Simulation summary

| formula | space group | case | measured | functional | remark | result |
|---|---|---|---|---|---|---|
| AsCuGa2Se2 | #36 | (010) face, 3.4 Å thick film | - | vdW-DF | doubtful: it includes the strain energy of another functional's geometry | γ_surf 0.3 J/m² |
| Ga3Mg | #221 | silicon replacing gallium (SiGa), substitution level 1/24 | - | r2SCAN | - | average DOS within approximately ±0.4 eV of the Fermi level 0.366 states/eV per atom |
| AlFe2 | #139 | (100) face, 5.7 Å thick film | - | r2SCAN+rVV10 | - | average DOS within approximately ±0.2 eV of the Fermi level 0.455 states/eV per atom; near-EF spin polarization -19.81 %; highest spin magnetic moment among all atomic sites 2.951 Bohr magnetons |
| AgRuScY | #99 | (110) face, 11.7 Å thick film | - | HSE12s+SOC | - | calculated band gap 0.0 eV |
| F6PdSb | #225 | bismuth replacing antimony (BiSb), substitution level 1/4 | - | MACE-MPA-0 (machine-learned potential) | - | substitutional energy 0.2 eV |
| Cd2ZnTe3 | C2 | - | - | PBEsol | - | formation energy from the elements -0.4 eV atom⁻¹ |
| Fe4LaO12Sr3 | #229 | neutral vacancy on the strontium sublattice (VSr), 40-atom simulation cell, with respect to the elemental phases | - | r2SCAN | doubtful | defect formation energy 7.7 eV |
| Ga2Pd6Sc | #12 | (110) face, 7.7 Å thick film | - | TM | - | WF 4.6 eV |
| NiCu3Ag3Zn | Amm2 | - | - | r2SCAN | - | average DOS within approximately ±0.4 eV of the Fermi level 0.344 states/eV per atom; alloy formation enthalpy from the P4/mmm parent compounds NiCu6Zn and NiAg6Zn 65.31 meV/atom |
| Nb2Si4TiW | #25 | molybdenum replacing tungsten (MoW), substitution level 1/4 | - | r2SCAN+SOC | - | average DOS within approximately ±0.4 eV of the Fermi level 0.484 states/eV per atom |
| C2InMgTi4 | #187 | gold replacing magnesium (AuMg), substitution level 1/4 | - | AM05 | - | average DOS within approximately ±0.4 eV of the Fermi level 0.604 states/eV per atom |
| K3Mn2O8 | #166 | neutral vacancy on the manganese sublattice (VMn), 26-atom supercell | - | AM05 | - | average DOS within approximately ±0.4 eV of the Fermi level 0.955 states/eV per atom; near-EF spin polarization 11.02 %; total spin magnetic moment of the cell 0.826 Bohr magnetons; highest spin magnetic moment among all atomic sites 0.354 Bohr magnetons |
| C3GeSi3Sn | #38 | - | - | optPBE-vdW | doubtful: it includes the strain energy of another functional's geometry | formation energy from the elements 0.3 eV atom⁻¹ |
| Au4Ti | #87 | hafnium replacing gold (HfAu), Hf doping level: 6.25% | - | PBEsol | - | average DOS within approximately ±0.4 eV of the Fermi level 0.703 states/eV per atom |
| AlGe2La2 | #127 | neutral antisite aluminum on the germanium sublattice (AlGe), 30-atom supercell | - | r2SCAN | - | average DOS within approximately ±0.4 eV of the Fermi level 0.448 states/eV per atom |
| Al2Cu | P21/m | (010) surface, 5.6 Å film | - | PBEsol | - | average DOS within approximately ±0.2 eV of the Fermi level 0.402 states/eV per atom |
| FePt8 | I4/mmm | - | - | r2SCAN | - | formation energy from the elements -0.2 eV atom⁻¹ |
| O5SrV2 | #59 | chromium replacing vanadium (Cr_V), substitution level 1/8 | - | r2SCAN | - | total spin magnetic moment of the cell 1 Bohr magnetons; highest spin magnetic moment among all atomic sites 1.661 Bohr magnetons |
| Ni4PdSc5 | #123 | (110) face, 6.7 Å thick film | - | r2SCAN+rVV10 | - | WF 3.7 eV |
| CdSeTe5Zn5 | #156 | neutral fluorine interstitial defect (F_i), 36-atom simulation cell, with respect to the elemental phases | - | HSE06 | doubtful: it includes the strain energy of another functional's geometry | defect formation energy -1.4 eV |
| CsF6HgNa | #149 | neutral vacancy on the fluorine sublattice (VF), 27-atom simulation cell, with respect to the elemental phases | - | PBEsol | - | defect formation energy 0.4 eV |
| NiSTe | #156 | two-dimensional crystal, 4L | - | HSE06+D3(BJ) | - | calculated band gap 0.0 eV |
| Au3BiSn2 | #11 | - | - | PBEsol | - | formation energy from the elements -0.1 eV atom⁻¹ |
| TlCuTiTe3 | P21/m | - | - | PET-OMat-S (machine-learned potential) | - | volume per atom 28 Å3/atom |
| CaRuCuSi2 | - | (100) film, about 8 Å thick, with Sr for the outermost Ca | - | MGGAC | - | WF 3.6 eV |
| Br5NiRb2 | #107 | (100) face, 7.4 Å thick film | - | r2SCAN | - | calculated band gap 0.7 eV |
| BiGeScTe4 | #160 | two-dimensional crystal, layer count 1 | - | rev-vdW-DF2 | doubtful | EA 5.0 eV |
| SbScSeTe2 | #12 | neutral vacancy on the selenium sublattice (VSe) (next to 6 Sc), 30-atom supercell | - | r2SCAN | - | average DOS within approximately ±0.4 eV of the Fermi level 0.242 states/eV per atom |
| Mo6TaW5 | #71 | - | - | SevenNet-l3i5 (machine-learned potential) | - | formation energy from the elements -0.1 eV atom⁻¹ |
| ordered Ti5Ge1.5Si1.5 | #189 | aluminum replacing silicon (AlSi), substitution level 1/6 | - | HSE06 | - | substitutional energy 1.4 eV |
| 2H-MoTe2 | #194 | selenium replacing tellurium (SeTe), Se doping level: 2.78% | undoped MoTe2 (2H, P63/mmc): band gap = 0.88 eV (300 K, infrared measurement at ambient conditions) | HSE06 | - | calculated widest DOS gap near the Fermi level EF 1.196 eV; calculated energy separation between the highest filled and lowest empty states 1.196 eV |
| SiO2 | Ibam | Fe substituting for Si (site 2 of 2), 1 in 12 | - | HSE06 | - | length of lattice vector a 5.077 Å; unit-cell edge length b 11.01 Å; lattice parameter c 8.964 Å; mean dopant-site bond length (CN = 4) 1.759 Å; lattice volume change on a per-atom basis 2.321 % |